Calculated properties

In2AlSbAs2 in I-4m2 by DFT-LDA (remark: without LO-TO splitting) → maximum zone-center phonon frequency (no LO-TO splitting) 332 cm^-1
chalcopyrite CuGaSe2 in I-42d, +3% equibiaxial strain in (001) by WC (remark: without LO-TO splitting) → maximum zone-center phonon frequency (no LO-TO splitting) 241 cm^-1 [lab value: unstrained CuGaSe2 (I-42d): highest zone-centre phonon = 257 cm⁻¹ (polarised infrared reflectivity)]